First-principles data

| formula | space group | system | theory | remark | result | experiment |
|---|---|---|---|---|---|---|
| Nb2SeS | Pmm2 | 4 + 4 superlattice | PBEsol | - | atomic volume 16 Å3/atom | - |
| FeCl2 | - | atomically thin sheet | rev-vdW-DF2 | - | mean density of states in a window of roughly ±0.2 eV centred on EF 0.804 states/eV per atom; spin polarization near the Fermi level -100 %; highest spin moment of any atom 3.499 μ_B | - |
| Ga2HgZnNi2 | Pmmm | 1:1 superlattice | SCAN+rVV10 | doubtful: the average over energy may be far from the value at the Fermi level itself, and can even change the other way | mean density of states in a window of roughly ±0.4 eV centred on EF 0.375 states/eV per atom | - |
| InN | P42/mnm | - | LDA | - | enthalpy of formation -0.2 eV atom⁻¹ | InN (P63mc): formation enthalpy = -4.8 kcal/mol (298 K) |
| CaSrNa2Sb2 | P-4m2 | 4:4 superlattice | PET-MAD-S 1.6 (machine-learned potential) | - | enthalpy of formation -1.0 eV atom⁻¹ | - |
| orthorhombic RuB2 | - | - | TM | - | atomic volume 9 Å3/atom | volume = 8.97 Å³/atom (diffraction) |
| AuCsTe | Cmcm | - | r2SCAN | - | electron band mass 0.46 mₑ | - |
| InZr2N | R-3m | - | PBEsol | - | enthalpy of formation -1.2 eV atom⁻¹ | - |
| Lu2SbAs | R-3m | - | PET-MAD-S 1.6 (machine-learned potential) | - | atomic volume 25 Å3/atom | - |
| Cu2MoTaTi2 | P4mm | 1:1 superlattice | MS0 | - | computed bandgap energy 0.0 eV | - |
| Nb2NaKO6 | P4mm | 1:1 superlattice | HSE06 | - | atomic volume 13 Å3/atom | - |
| CuAgRb2Te2 | P-6m2 | - | HSE06 | - | enthalpy of formation -0.7 eV atom⁻¹ | - |